crystal & symmetry & case & functional & average volume per atom [Å³ per atom] & lab value \\
\hline
orthorhombic molybdenum monoboride & - & -0.8% strain applied along the [010] axis & DFT-HSE06 & 10.1 & unstrained MoB (I41/amd): volume 10.23 Å³/atom (diffraction) \\
TiNb$_3$CN$_3$ & P3m1 & -2.4% strain applied along the [11-20] axis & DFT-PBEsol & 10.4 & - \\